Simulation summary

compound, symmetry, case, functional, remark, result, lab value
TeMoO₆, P4/mmm, -, PBEsol, -, ΔEf -1.37 eV atom⁻¹, -
RhCuAl2, P4mm, -, BLYP, -, density of electronic states g(E) within roughly 0.2 eV on either side of the Fermi level 0.463 states/eV per atom; average Fermi velocity 4.808 10⁵ m/s, -
GdSm₃Co₁₄C₆, P6/mmm, -, PBE+U, -, cell parameter a 5.019 Å; cell length c 12.55 Å, -
molybdenum(IV) telluride, P2₁/m, +1% axial strain along [010] at fixed cross-section, rev-vdW-DF2, -, calculated band gap 0.00 eV, "MoTe2 (P21/m): band gap = 0.01 eV (film, 1 layer, Arrhenius fit of resistance near charge neutrality)"
Fe₂BiAsO₆, R3, -, PET-OMat-S (machine-learned potential), -, compression modulus 57 GPa, -
ZrSiC₂, P3m1, -, PBE, -, mass per unit volume 4.425 g/cm³; mean nearest-neighbor separation 2.004 Å; cell parameter a 3.324 Å; cell length c 16.86 Å; mean distance d_avg of the 4 nearest atoms from the Zr site 2.148 Å, -
MgCuO₂, Cm, -, PBE, -, density of electronic states g(E) within roughly 0.4 eV on either side of the Fermi level 0.594 states/eV per atom; spin polarization near EF -54.98 %; maximum spin magnetic moment on a single atom 0.589 Bohr magnetons, -
cubic BaSnO3, Pm-3m, -, WC, -, cell volume per atom 14.4 Å³/atom, volume = 13.87 Å³/atom (diffraction)
BaEuZr₂O₆, P4/mmm, -, PBEsol, doubtful: the gap is so narrow that the bands may be crossed or inverted, calculated band gap 0.06 eV, -
KLaZr₂O₆, Amm2, -, WC, -, electron band mass 0.60 m₀, -
galena (lead monosulfide), -, uniaxial [001] strain of +1.6%, PBE, -, calculated minimum direct band gap 0.336 eV, "unstrained PbS (rocksalt, Fm-3m): smallest direct gap = 0.41 eV (300 K)"
MgZn3S4, Pm, -, HSE06@PBE, -, calculated minimum direct band gap 3.530 eV, "Zn0.75Mg0.25S (alloy, P63mc): band gap = 3.95 eV (film, 300 K, optical transmission)"
Sr4Y2Ni2O9, Fmmm, -, PBE+U, -, cell parameter a 8.556 Å; b-axis length 8.694 Å; cell length c 15.38 Å, -
Si₂GeO₆, C222, uniaxial [100] strain of +0.8%, PBE+D3, -, cell volume per atom 14.8 Å³/atom, -
AgCuCl₂, R3m, -, AM05, -, lowest ω_opt(Γ) (< 0 if imaginary) 21.45 cm-1, -
ZrTiNbN₃, P3m1, +1.8% shear deformation between [112̄0] and [0001], PBEsol, -, mean nearest-neighbor separation 2.154 Å; shortest Ti–X distance (X in the first shell) 2.105 Å; distance from Ti to its farthest first-shell neighbor 2.170 Å, -